Calculations on the (001) surface plane of TaSe3 (tantalum triselenide) (P2_1/m, no. 11) with r2SCAN+rVV10 yield an E_surf of 0.32 J m-2.
Calculations on Zr7VNi8As8 (Pm, no. 6) with r2SCAN yield a bulk modulus B of 166 GPa.
Calculations on KTh2(PO4)3 (P213) with r2SCAN yield an atomic volume of 18.2 Å³ per atom. Measurements on KTh2(PO4)3 (C2/c) find a volume of 13.34 Å³/atom (diffraction).
With r2SCAN+rVV10, we obtain for Ag2HgSiTe4 (P-42m) a calculated energy band gap of 0.00 eV.
With r2SCAN+U, we obtain for Y8BiMn7O24 (P-1, no. 2) an E_f of -2.94 eV atom⁻¹.
With r2SCANh, we obtain for TlAgMg23Cd7O32 (Cm) a calculated energy band gap of 2.07 eV.
Calculations on Na22Sb7S31 (P1, no. 1) with HSE06 yield a calculated energy band gap of 1.43 eV.
Calculations on PdGaF7 (P-1, no. 2) with rev-vdW-DF2 yield a calculated direct gap Eg^dir of 1.15 eV.
Calculations on CeRu2P2 (I4/mmm, no. 139) with r2SCAN yield a bulk modulus B of 140 GPa.
With r2SCAN+rVV10, we obtain for the (112) surface of Y4In2Se7 (C2/m) an E_surf of 0.69 J m-2.
Calculations on MoN2 (molybdenum dinitride) (P6_3/mmc, no. 194) with r2SCAN yield a G of 217 GPa and a tensile modulus of 539 GPa.
With r2SCAN, we obtain for ordered Ba1.5Sr0.5Ge(010) surface (Pmc2_1, no. 26) a ΔE_ads of undissociated NH3 at the r²SCAN level of -0.58 eV.
With r2SCAN, we obtain for BaLaInSiO6 (F-43m, no. 216) a G of 59 GPa and a tensile modulus of 160 GPa.
With r2SCAN, we obtain for Mg21Ta10N30 (P-1) a theoretical density of 7.06 g/cc, an energy relative to competing phases of 29 meV atom⁻¹ and an E_coh of 5.52 eV atom⁻¹.
With r2SCAN+rVV10, we obtain for Cs3Mg2ZnAs3 (C2/m) a calculated energy band gap of 1.13 eV.
Calculations on Sc35GeN32 (P4/mmm) with r2SCAN yield a G of 146 GPa and a tensile modulus of 348 GPa.